Computed values

trigonal Se (space group P3221), -3.6% biaxial strain in the (10-10) plane, other dimensions held | HSE06@PBE | theoretical lowest direct band-gap energy E_dir 1.194 eV; vs expt.: unstrained Se (P3221): smallest direct gap 1.95 eV (at an unstated temperature)